TASK run on GdSCl (P4/nmm) finished: largest spin moment on one atom = 6.775 μB
DFT (LDA) run on TiMgN2 (I-42d, tetragonal) (remark: doubtful) finished: hole mass (harmonic mean over directions) = 2.105 m_e
GLLB-SC run on Ge4TeF6 (R3, rhombohedral) (remark: doubtful) finished: mean electron effective mass = 0.84 electron masses
PET-OMat-S (machine-learned potential) run on A-type yttrium oxide, under uniaxial strain of -1.2% in the [1-100] direction finished: volume = 13.7 Å³ per atom [experiment: unstrained Y2O3 (Ia-3): volume = 14.91 Å³/atom (diffraction)]
DFT (PBEsol) run on URe2 (Cmcm), +1% biaxial strain in the (001) plane finished: volume = 17.7 Å³ per atom [experiment: unstrained URe2 (Cmcm): volume = 18.12 Å³/atom (diffraction)]
PET-OMat-S (machine-learned potential) run on GaAu2Ni3 (Cmmm, orthorhombic) finished: formation energy = -0.12 eV per atom
DFT (PBEsol) run on MnMgO2 (P21/m, monoclinic), strained +2.25% in shear between [100] and [010] finished: net magnetic moment = 0.00 μB per atom
DFT (r2SCAN) run on Ag2BeGeTe4 (Ama2, orthorhombic) finished: density = 5.777 g/cm³, mean distance to the nearest neighbour = 2.567 Å, lattice constant a = 8.786 Å, lattice constant b = 8.865 Å, lattice constant c = 11.92 Å, mean distance from the Ge site to its 4 nearest neighbours = 2.641 Å
rVV10 run on IrC4N2H4Br2 (Cmmm, orthorhombic) finished: volume = 12.7 Å³ per atom
r2SCAN+D3(BJ) run on V2MgO2F8 (C2/m, monoclinic), (001) biaxial strain, ε = -2% finished: volume = 13.4 Å³ per atom
r2SCANh run on Al3InSb2As2 (R3m, rhombohedral) finished: computed smallest direct gap = 0.583 eV
rVV10 run on niobium disulfide (NbS2), nanosheet finished: density of states within about 0.2 eV of the Fermi level = 0.673 states/eV per atom